First-principles data

NaCl-type KBr by optB88-vdW => lattice constant a 6.559 Å [observed: a = 6.59 Å (rock salt, single crystal, X-ray diffraction)]
MgFe2O4 (Imma) by r2SCAN+D4 => bulk modulus 185 GPa [observed: MgFe2O4 (spinel, Fd-3m): bulk modulus 170.5 GPa (300 K, powder XRD equation of state)]